Within r2SCANh, ordered BaSrTiTe<sub>3.5</sub>Se<sub>0.5</sub> (P1, No. 1) (at p = 6 GPa) is found to have a calculated smallest direct gap of 1.206 eV.

ordered Rb<sub>0.8</sub>K<sub>0.2</sub>H (R-3m, No. 166) (biaxially strained by -3% in the (0001) plane) was studied in r2SCAN+D3(BJ), where its calculated smallest direct gap equals 3.376 eV.

Within PBEsol, LaMnCoP2 (I-4m2) (on the lattice of SrMnCoP2) is found to have a mean nearest-neighbor separation of 2.390 Å and a ⟨d<sub>NN</sub>⟩ (La site, 22-fold coordination) of 3.419 Å.

alpha-Sn (Fd-3m) (+3% biaxial strain in the (001) plane) was studied in r2SCAN, where its calculated band-gap energy equals 0.0 eV. In experiments on unstrained Sn (α, Fd-3m), the band gap is 0.0 eV (300 K).

Within LDA, CsLi2P (R-3m) (remark: doubtful: it includes the strain energy of another functional's geometry) is found to have a formation energy of -0.6 eV per atom.

Within r2SCAN, CsKRbBiF6 (R3) is found to have a mass density of 4.481 g/cm^3, a mean nearest-neighbor separation of 2.430 Å, a lattice parameter along the a axis of 6.744 Å, a cell length c of 16.38 Å, an average distance from Rb to its 6 nearest neighbors of 2.901 Å and an average distance from K to its 6 nearest neighbors of 2.598 Å.

Hf2AlSi2 (Immm) (+0.8% biaxial strain in the (010) plane) was studied in vdW-DF3-opt2, where its DOS near E<sub>F</sub> (about ±0.2 eV) equals 0.414 states/eV per atom.

CuGe<sub>3</sub>NiO<sub>8</sub> (Cm, No. 8) was studied in HISS, where its calculated band-gap energy equals 4.7 eV.

Within MS-B86bl, Al<sub>2</sub>NP (Pmn2<sub>1</sub>, No. 31) (at p = 12 GPa) is found to have a calculated band-gap energy of 0.4 eV.

Within PBEsol, BaSi2 (P4332) (-2.4% biaxial strain in the (001) plane) (remark: without LO-TO splitting) is found to have a top zone-centre optical mode of 390 cm-1. As measured, BaSi2 (orthorhombic, Pnma) has a highest zone-centre phonon of 486 cm⁻¹ (film, Raman microscopy).

Al<sub>2</sub>Ga<sub>4</sub>InP<sub>7</sub> (R3m, No. 160) was studied in PBEsol, where its C<sub>13</sub> equals 42.16 GPa, its C<sub>33</sub> equals 166.0 GPa, its C<sub>44</sub> equals 40.82 GPa, its Hill-averaged Poisson ratio equals 0.261, its Vickers hardness predicted by an empirical model equals 7.040 GPa and its speed of sound (longitudinal, polycrystalline) equals 6.188 km/s.

O<sub>3</sub>RuSr (I4/mcm, No. 140) (biaxially strained by +0.5% in the (110) plane) was studied in PBEsol, where its DOS near E<sub>F</sub> (about ±0.2 eV) equals 0.512 states/eV per atom, its spin polarisation near the Fermi level equals -17.48 %, its maximum site-projected spin moment equals 0.977 μB, its E<sub>strain</sub> equals 0.655 meV/atom and its average in-plane normal stress (+ tensile, − compressive) equals 1.849 GPa. Experimentally, unstrained O3RuSr (Pnma) has an ordered moment of 1.4 μB (for Ru, neutron powder diffraction).